DFT results

PET-MAD-S 1.6 (machine-learned potential) gives tetragonal perovskite AgCsF₃ ([110] axis strained uniaxially by +1.5%) a cell volume per atom of 17.5 Å³/atom. Experimentally, unstrained AgCsF3 (I4/mcm) has a volume of 17.94 Å³/atom (diffraction).
vdW-DF predicts that LiNbCl6 in R-3 has a cell volume per atom of 25.2 Å³/atom.
DFT-PBE predicts that tetragonal ordered In₀.₅Al₀.₅P in P4̄m2, tetragonal has a computed E_gap of 1.57 eV. Measurements on In0.5Al0.5P (zincblende random alloy, F-43m) find a smallest direct gap of 2.6 eV (film, low-temperature optical absorption).
DFT-PBE predicts that w-BN in P63mc (+3% biaxial strain in the (0001) plane, other dimensions held) has an energy relative to the unstrained structure of 32.48 meV/atom and a half-trace of the in-plane stress tensor (compression negative) of 27.37 GPa.
PET-MAD-S 1.6 (machine-learned potential) predicts that monoclinic GaIn₂As₃ in Cc, monoclinic has a cell volume per atom of 26.4 Å³/atom.
DFT (LDA) predicts that monoclinic InYSc₂O₆ in Cm, monoclinic has a conduction-band effective mass of 0.56 m0.
PET-OMat-S (machine-learned potential) predicts that monoclinic CuCoFe₂ in P2/m, monoclinic has a K_0 of 153 GPa.
DFT-PBE gives stannite Cu2MnSnS4 in I-42m a computed E_gap of 0.00 eV. Experiment gives it a band gap of 1.59 eV (stannite, direct).
DFT-PBE predicts that trigonal CuInTe₂ (copper indium telluride) in P3m1, trigonal has a cell volume per atom of 31.3 Å³/atom. Measurements on CuInTe2 (I-42d) find a volume of 29.33 Å³/atom (diffraction).
DFT-PBEsol gives IrCoSi2 in P21 (+2.4% uniaxial strain along [001], other dimensions held) an energy relative to the unstrained structure of 6.564 meV/atom and a longitudinal stress in uniaxial tension (+) or compression (−) of 7.084 GPa.
Stillinger-Weber (force field) predicts that 15R-zinc sulfide has a cell volume per atom of 19.7 Å³/atom. In the lab, ZnS (R3m) shows a volume of 19.85 Å³/atom (15-layer polytype, diffraction).
DFT-PBE predicts that trigonal ordered CuIn₀.₅Ga₀.₅O₂ in P3̄m1, trigonal has an E_f of -1.15 eV atom⁻¹.